DFT results

hexagonal HgF2 (P63mc) by r2SCAN+rVV10 => bulk modulus B_0 82 GPa; vs observed: HgF2 (Fm-3m): bulk modulus = 94.4 GPa (powder, high-pressure X-ray diffraction)
orthorhombic PrNdF6 (Pmc21) by r²SCAN => bulk modulus B_0 116 GPa
hexagonal CrAlB4 (P6/mmm) by r²SCAN => bulk modulus B_0 193 GPa
Ta4CoSe2 (I4/mmm) by r2SCAN+rVV10 => bulk modulus B_0 88 GPa
natisite-type Li2TiSiO5 by r²SCAN => bulk modulus B_0 114 GPa
rhombohedral Ta3Au2C2 (R-3m) by r²SCAN => bulk modulus B_0 221 GPa
Ca2La3N4 (C2/m) by r²SCAN => bulk modulus B_0 82 GPa
tetragonal HfIr5Ga2 (I4/mmm) by GGA-PBEsol => bulk modulus B_0 277 GPa
cubic Th3Ir3O11 (Pn-3) by r²SCAN => bulk modulus B_0 218 GPa
orthorhombic Pd6AuAl (Cmcm) by r²SCAN => bulk modulus B_0 174 GPa
GdSb18As5S36 (P1) by r2SCAN+rVV10 => bulk modulus B_0 28 GPa
columbite-type SnO2 by r2SCAN+rVV10 => bulk modulus B_0 204 GPa; vs observed: bulk modulus = 208 GPa (powder, X-ray diffraction in a diamond anvil cell)
cubic Bi3Pd3O11 (Pn-3) by r²SCAN => bulk modulus B_0 157 GPa
triclinic CsSiAsTe (P-1) by r²SCAN => bulk modulus B_0 13 GPa
Ti3CuC2 MAX phase by GGA-PBEsol => bulk modulus B_0 170 GPa
tetragonal Pd4PtZnI (P4/mmm) by r²SCAN => bulk modulus B_0 107 GPa
orthorhombic TlBa2F7 (P212121) by r²SCAN => bulk modulus B_0 60 GPa
cubic IrGe2 (Fm-3m) by r²SCAN => bulk modulus B_0 157 GPa
tetragonal Rh4Ti3Te4 (I-42m) by r2SCAN+rVV10 => bulk modulus B_0 131 GPa
hexagonal MnFe6Ge6 (P6/mmm) by r²SCAN => bulk modulus B_0 125 GPa
tetragonal CuZn2NiS4 (I-42m) by r²SCAN => bulk modulus B_0 83 GPa
monoclinic ordered CaHf0.5Ti0.5O3 (Pc) by r²SCAN => bulk modulus B_0 157 GPa
triclinic V2W3MoO17 (P-1) by r²SCAN => bulk modulus B_0 40 GPa
monoclinic Bi2CdO4 (C2/m) by r2SCAN+D4 => bulk modulus B_0 60 GPa